Calculated properties

PET-OMat-S (machine-learned potential) run on tetragonal CuMgSTe (space group P4/mmm), pressurized to 1.5 GPa finished: volume = 19.7 Å³ per atom
r2SCAN+D3(BJ)-ATM run on triclinic C16H24Cl2N2O4 (space group P-1), under biaxial strain of -1% in the (001) plane finished: volume = 8.5 Å³ per atom; vs experiment: unstrained C16H24Cl2N2O4 (P-1): volume = 8.71 Å³/atom (100 K, diffraction)